{"compound": "zircon-type HfSiO₄(110) surface", "system": "4.7 Å film", "method": "HSE06@PBE", "calculated minimum direct band gap [eV]": 5.702}
{"compound": "nadorite (PbSbO₂Cl)", "method": "r²SCAN+rVV10", "calculated minimum direct band gap [eV]": 2.338}
{"compound": "scandium yttrium nitride Sc₃Y₂N₅", "space_group": "I4/mmm, #139", "system": "(110) facet, 7.1 Å film", "method": "DFT-PBE", "calculated minimum direct band gap [eV]": 0.243}
{"compound": "tetragonal GeS2", "space_group": "I-42d", "system": "(110) surface, 7.9 Å film", "method": "HSE06@PBE", "calculated minimum direct band gap [eV]": 3.047}
{"compound": "B2AlN3", "space_group": "I-4m2", "system": "(100) surface, 4.1 Å film", "method": "PBE0@PBE", "calculated minimum direct band gap [eV]": 2.150}
{"compound": "Na2Te", "space_group": "Fm-3m", "system": "(111) surface, 12.3 Å film", "method": "PBE0@PBE", "calculated minimum direct band gap [eV]": 3.711}
{"compound": "tin oxide SnO", "space_group": "Pmn2₁, #31", "system": "sheet, 3 layers", "method": "DFT (LDA)", "calculated minimum direct band gap [eV]": 2.104, "measured": "bulk SnO (P4/nmm): smallest direct gap = 2.27 eV"}
{"compound": "GaInAsSb(112̄0) surface", "space_group": "P3m1, #156", "system": "4.4 Å film", "method": "MS2", "calculated minimum direct band gap [eV]": 1.620}
{"compound": "chalcopyrite AgInSe₂(110) surface", "system": "12.9 Å film", "method": "DFT-r2SCAN", "calculated minimum direct band gap [eV]": 1.175, "measured": "bulk AgInSe2 (chalcopyrite, I-42d): band gap = 1.22 eV (300 K, optical absorption)"}
{"compound": "potassium aluminum fluoride KAlF₄", "space_group": "I4̄m2, #119", "method": "r²SCAN+rVV10", "calculated minimum direct band gap [eV]": 7.478}
{"compound": "cesium magnesium chloride CsMgCl₃", "space_group": "P6₃/mmc, #194", "system": "(101̄0) facet, 12.5 Å film", "method": "DFT (LDA)", "calculated minimum direct band gap [eV]": 5.533, "measured": "bulk CsMgCl3 (P63/mmc): band gap = 8.5 eV"}
{"compound": "rock-salt MgSe", "space_group": "Fm-3m", "method": "HSE06@PBE", "calculated minimum direct band gap [eV]": 3.387, "measured": "MgSe (zinc blende, F-43m): band gap = 4.05 eV (300 K)"}
{"compound": "BiSbSeTe₂", "space_group": "P2/m, #10", "method": "DFT-HSE06", "calculated minimum direct band gap [eV]": 0.546}
{"compound": "HgTeWO₆(100) surface", "space_group": "P4̄2₁m, #113", "system": "8.0 Å film", "method": "HSE06@PBE", "calculated minimum direct band gap [eV]": 3.770}
{"compound": "HfSiC2", "space_group": "R3m", "system": "(11-20) surface, 9.8 Å film", "method": "DFT-PBE", "calculated minimum direct band gap [eV]": 0.922}
{"compound": "ordered ZnS₀.₅Se₀.₅(112̄0) surface", "space_group": "P3m1, #156", "system": "5.8 Å film", "method": "r²SCAN+D3(BJ)", "calculated minimum direct band gap [eV]": 3.049}
{"compound": "aluminum copper indium oxide AlCu₂InO₄", "space_group": "P3̄m1, #164", "system": "(112̄0) facet, 7.8 Å film", "method": "PW91", "calculated minimum direct band gap [eV]": 0.291}
{"compound": "GaAl₄PSb₄(112̄0) surface", "space_group": "R3m, #160", "system": "6.4 Å film", "method": "DFT-PBE", "remark": "doubtful: the gap is so narrow that the bands may be crossed or inverted", "calculated minimum direct band gap [eV]": 0.086}
{"compound": "BN", "space_group": "P6̄m2, #187", "method": "rev-vdW-DF2", "calculated minimum direct band gap [eV]": 4.401, "measured": "BN (hexagonal (layered), P63/mmc): smallest direct gap = 6.42 eV (film, 300 K, photocurrent excitation spectroscopy)"}
{"compound": "PbCdTe2", "space_group": "R3m", "system": "sheet, 3 layers", "method": "vdW-DF-cx", "calculated minimum direct band gap [eV]": 0.935}
{"compound": "yttrium scandium indium nitride YSc₂In₃N₆", "space_group": "C2/m, #12", "system": "(100) facet, 7.0 Å film", "method": "DFT-PBE", "calculated minimum direct band gap [eV]": 1.667}
{"compound": "W2SSe3", "space_group": "P2/m", "method": "GLLB-SC", "calculated minimum direct band gap [eV]": 1.534}
{"compound": "BAl2As2Sb", "space_group": "Imm2", "system": "(100) surface, 7.8 Å film", "method": "HSE06@PBE", "calculated minimum direct band gap [eV]": 1.379}
{"compound": "diamond cubic Si(001) surface", "system": "5.4 Å film, hydrogen-capped", "method": "DFT-PBEsol", "calculated minimum direct band gap [eV]": 1.925, "measured": "bulk Si (diamond, Fd-3m): smallest direct gap = 3.4 eV (approximate)"}